DFT results

eta2-AlCu, substitutional Ga impurity at the Cu site (site 2 of 3), Ga doping level: 10% by DFT-PBEsol -> electronic DOS in a window of about ±0.4 eV centered on the Fermi energy 0.238 states/eV per atom
hafnium tin sulfide HfSn2S6, substitutional Ga impurity at the Sn site in a sheet, 1/8 substitution by TM -> calculated largest eigenvalue gap in the neighborhood of the Fermi level 1.186 eV, calculated HOMO-LUMO gap 0.000 eV
CdGeP2 chalcopyrite, substitutional Re impurity at the Cd site, 1/10 substitution by DFT-r2SCAN -> lattice parameter along the a axis 5.710 angstrom, unit-cell edge length c 10.92 angstrom, average distance from the dopant site to its 4 nearest neighbors 2.285 angstrom, change in cell volume per atom -0.930 %
rhombohedral calcium iridium oxide Ca3IrO6 [R-3] by DFT-r2SCAN -> lattice parameter along the a axis 9.404 angstrom, unit-cell edge length c 10.88 angstrom, mass density 4.885 g/cm³, mean NN distance 2.055 angstrom, mean nearest-neighbour (NN) distance of calcium for a coordination number of 6 2.346 angstrom
(101) tetragonal CsHS surface [I4/m], 12.0 Å thin film by DFT-r2SCAN -> electron affinity χ 0.74 eV
monoclinic Zn4Si3GeO12 [Cm] by MACE-MPA-0 (machine-learned potential) -> maximum phonon frequency at Γ (simulation cell) 1026 1/cm
trigonal thallium chromium osmium oxide TlCrOsO6 [P312] by DFT-PBEsol -> lattice parameter along the a axis 5.085 angstrom, unit-cell edge length c 5.622 angstrom
(010) monoclinic intermetallic NiCu2Sn4 surface [C2/m], 6.2 Å thin film by HSE12 -> calculated Eg 0.00 eV
rhombohedral intermetallic Ru2PtAg [R3m] by BEEF-vdW (remark: doubtful: it includes the strain energy of another functional's geometry) -> ΔHf 0.14 eV per atom
(010) orthorhombic rubidium iodide RbI3 surface [Pnma], 13.1 Å thin film by DFT-r2SCAN -> electron affinity χ 4.01 eV
monoclinic BiSBr [P21/m], two-dimensional (2D) nanosheet, 1L by TASK -> calculated lowest direct bandgap 3.192 eV; vs lab value: BiSBr (Pnma): smallest direct gap 2.03 eV (film, photothermal deflection spectroscopy)
orthorhombic Al2SSe2 [Imm2] by HISS -> calculated lowest direct bandgap 3.713 eV, hole effective mass (harmonic mean over directions) 1.160 m₀
monoclinic barium gold nickel fluoride BaAuNiF6 [C2] by DFT-PBEsol -> atomic volume 16.6 A^3/atom
triclinic PtTeSe2S2 [P1] by optB88-vdW (remark: doubtful: it includes the strain energy of another functional's geometry) -> formation energy referenced to the C2/m phases of PtTeSe4 and PtTeS4 -0.400 meV per atom
orthorhombic ordered Ga0.125Al0.875N [Amm2], neutral Al vacancy defect (site 1 of 5), vs. pure elements, 48 atoms/cell by PET-OMat-S (machine-learned potential) -> formation enthalpy 7.51 eV
Sr3GeO5 [I4/mcm], Ga substituting for Ge, 1 in 4 by DFT-HSE06 -> calculated largest eigenvalue gap in the neighborhood of the Fermi level 4.149 eV, calculated HOMO-LUMO gap 0.000 eV, total magnetization of the cell 1 μB, maximum spin magnetic moment on a single atom 0.249 μB
monoclinic intermetallic TiWAl6 [C2/m], substitutional Zr impurity at the Ti site, 1/6 substitution by vdW-DF-cx -> electronic DOS in a window of about ±0.4 eV centered on the Fermi energy 0.310 states/eV per atom
(10-10) hexagonal magnesium platinum gallium germanide Mg3PtGa3Ge2 surface [P-62m], 11.7 Å thin film by r²SCAN+D3(BJ) -> work function φ 3.79 eV
GeSSe, substitutional As impurity at the Se site in a sheet, As doping level: 12.5% by DFT-PBEsol (remark: doubtful) -> work function φ 4.09 eV
NiAl5 [I4/mcm] by DFT-r2SCAN -> electronic DOS in a window of about ±0.4 eV centered on the Fermi energy 0.268 states/eV per atom
orthorhombic Sr2AgGeSi2 [Fmmm], substitutional Al impurity at the Si site, 1/8 substitution by DFT-HSE06 -> substitutional energy 0.39 eV
A15 Nb3Sn [Pm-3n], substitutional In impurity at the Sn site, 1/8 substitution by DFT-r2SCAN -> electronic DOS in a window of about ±0.4 eV centered on the Fermi energy 1.114 states/eV per atom
(001) tetragonal hafnium iron germanide HfFe4Ge6 surface [I-42m], 8.6 Å thin film by HISS -> electron affinity χ 4.68 eV
Pb7S5SeTe [Cm], neutral Cu interstitial, 42-atom cell, from the pure elements by optPBE-vdW (remark: doubtful: it includes the strain energy of another functional's geometry) -> formation enthalpy 1.25 eV